DFT results

With r2SCAN, we obtain for rhombohedral ZnRhF$_{6}$ (R$\bar{3}$, rhombohedral) (+2.4% biaxial strain parallel to (0001)) a computed energy gap of 0.37 eV.
Calculations on trigonal ordered Mg$_{0.25}$Cd$_{0.75}$S (P3m1, trigonal) with LDA yield a computed energy gap of 1.38 eV.
With HSE06, we obtain for ScTaIr2 (Pm) a computed energy gap of 0.00 eV.
Calculations on monoclinic SrAl$_{4}$S$_{7}$ (C2/c, monoclinic) (uniaxial strain ε = +1% along [010]) with GLLB-SC yield a computed energy gap of 5.13 eV.
With LDA, we obtain for rhombohedral W$_{4}$Nb$_{3}$ (R3m, rhombohedral) a computed energy gap of 0.00 eV.
Calculations on hexagonal Ti$_{4}$RuAlC$_{2}$ (P$\bar{6}$m2, hexagonal) with HSE12s yield a computed energy gap of 0.00 eV.
With HSE06, we obtain for tetragonal FeMn$_{2}$CoAl$_{2}$ (I4/mmm, tetragonal) a computed energy gap of 0.00 eV.
Calculations on tetragonal Cu$_{3}$PSe$_{4}$ (I$\bar{4}$2m, tetragonal) with r2SCAN yield a computed energy gap of 0.27 eV. As measured, Cu3PSe4 (Pmn21) has a band gap of 1.4 eV (powder, 295 K, diffuse reflectance).
Calculations on tetragonal Ti$_{2}$PdNi$_{3}$Al$_{2}$ (P$\bar{4}$m2, tetragonal) (shear strain of +4.5% between the [001] and [100] directions) with SCAN+rVV10 yield a computed energy gap of 0.00 eV.
With GLLB-SC, we obtain for tetragonal AlN (P4$_{2}$/mnm, tetragonal) a computed energy gap of 6.21 eV. When AlN (wurtzite, P63mc) is measured, the band gap is 6.2 eV (298 K).
Calculations on monoclinic Li$_{2}$AlIrO$_{4}$ (P2/m, monoclinic) (-1% biaxial strain parallel to (100)) with DSH yield a computed energy gap of 4.82 eV.
With vdW-DF-cx, we obtain for InAl6Sb3As4 (C2/m) (at 2 GPa) a computed energy gap of 0.00 eV.
With OFR2, we obtain for tetragonal Cs$_{2}$SrH$_{4}$ (I4/mmm, tetragonal) (at the lattice parameters of Cs$_{2}$CaH$_{4}$) a computed energy gap of 2.86 eV.
With HSE12s+SOC, we obtain for CsCl-type PdLi a computed energy gap of 0.00 eV.
Calculations on monoclinic Ga2AlInTeSe3 (No. 8) (+0.8% (100) biaxial strain) with HSE06+D3(BJ) yield a computed energy gap of 1.21 eV.
Calculations on trigonal Hf$_{3}$C$_{2}$O (P$\bar{3}$m1, trigonal) with HSE12s+SOC yield a computed energy gap of 0.00 eV.